Computed values

crystal; symmetry; case; method; remark; result; experimental value
lithium orthoantimonate; I4/mmm, #139; -; mBEEF; -; computed smallest direct gap 3.039 eV; -
TiZr₃S₄Se₄; P3m1, #156; -0.5% [1-100] uniaxial strain; HSEsol; -; computed band gap 0.8 eV; -
WMo₂O₈; P-3m1, #164; +3% biaxial strain in (001), no Poisson relaxation; r2SCAN+rVV10; -; computed band gap 0.0 eV; -
VRu₂Ga; P4₂/mmc, #131; -; PET-MAD-S 1.6 (machine-learned potential); -; volume 13 Å³ per atom; -
W₆CoPtNi₄; Amm2, #38; -; r2SCAN; -; energy of formation 0.1 eV per atom; -
La4Sc2O; I4/mmm; -; MACE-MPA-0 (machine-learned potential); -; lowest optical phonon at the zone centre (negative if imaginary) 51.43 cm⁻¹; -
cubic germanium(II) selenide; -; -; PET-MAD-S 1.6 (machine-learned potential); doubtful: it includes the strain energy of another functional's geometry; energy relative to the Pmma structure 94.90 meV/atom; -
Ti₂Ir₂Co₂MgGa; P-4m2, #115; -; r2SCAN; -; energy of formation -0.6 eV per atom; -
CaNiO; P4₂/mmc, #131; -; PBEsol; -; bulk modulus 107 GPa; -
BeCd2SSe2; Cm; -; SCAN; -; hole mass (harmonic mean over directions) 0.353 m_e; -
Ti5CrMn6; Immm; -; CHGNet 0.3.0 (machine-learned potential); -; volume 13 Å³ per atom; -
V₇AlN₂; Fm-3m, #225; -; r2SCAN; -; bulk modulus 232 GPa; -
CsKNH5; Cm; -; PBEsol; -; energy of formation -0.3 eV per atom; -
V6WRu; P4/mmm; -; SevenNet-0 (machine-learned potential); without LO-TO splitting; top optical phonon 244 cm⁻¹; -
zinc monoxide; P3m1, #156; +1.2% [11-20] uniaxial strain; rigid-ion Morse (force field); -; volume 12 Å³ per atom; unstrained ZnO (P63mc): volume 11.80 Å³/atom (diffraction)
Fe₃PtNi₂; Cmmm, #65; -; AM05; -; "density of states within about 0.2 eV of the Fermi level 0.621 states/eV per atom; spin polarisation near the Fermi level -40.81 %; largest spin moment on one atom 2.682 μB"; -
MgCd₂Zn₂O₅; P1, #1; under biaxial strain of -1% in the (001) plane; r2SCAN; -; volume 13 Å³ per atom; -
cubic Laves phase YNi₂; -; -; optPBE-vdW; -; volume 16 Å³ per atom; volume 15.26 Å³/atom (diffraction)
SrCaIrGaO₆; Cm, #8; +1% [001] uniaxial strain; r2SCAN; -; volume 12 Å³ per atom; -
ZrZnPbAl; Pmmm, #47; -; PBEsol; -; energy of formation -0.2 eV per atom; -
AlTiTaO6; P42nm; -; TM; -; hole mass (harmonic mean over directions) 1.889 m_e; -
RuPt₄NiSi₄; Amm2, #38; -0.5% [100] uniaxial strain; WC; -; density of states within about 0.2 eV of the Fermi level 0.476 states/eV per atom; -
SrSc₂S₄; I422, #97; lattice parameters set to SrAl₂S₄ values; PBEsol; -; elastic constant C44 -34.09 GPa; -
C₃H₅AuFN; P2₁/m, #11; -; r2SCAN+D4+SOC; -; volume 10 Å³ per atom; -
Ni₂AuAl₅; P2, #3; -; EAM (force field); -; lowest optical phonon at the zone centre (negative if imaginary) 81.17 cm⁻¹; -
MnPd₄Ag; P-1, #2; lattice parameters set to MnPd₄Cu values; HSE06; -; "density of states within about 0.4 eV of the Fermi level 0.327 states/eV per atom; largest spin moment on one atom 4.385 μB"; -
Be₂Zn₂STe₃; Pmm2, #25; external pressure of 1.5 GPa; B1WC; -; computed band gap 2.4 eV; -
RbB3S5; P1; on the lattice of KB3S5; r2SCAN50; -; computed smallest direct gap 6.265 eV; -
RaCrS2; P4/nmm; spins alternating (100) planes; LDA; doubtful: it includes the strain energy of another functional's geometry; energy relative to the ferromagnetic start -3.39 meV per Cr atom; -
Ba2MgF6; I4/mmm; -; HSE06; -; computed smallest direct gap 9.114 eV; -
trizinc diantimonide; R-3c, #167; -; r2SCAN; -; "density 6.572 g/cm³; mean distance to the nearest neighbour 2.672 Å; lattice constant a 6.736 Å; lattice constant c 16.96 Å; shortest distance from Zn to another atom 2.672 Å"; Zn3Sb2 (phase not stated): density 6.3 g/cm³
TiMo₃W₂PtCu; Pm, #6; -; HSE06; -; density of states within about 0.2 eV of the Fermi level 0.646 states/eV per atom; -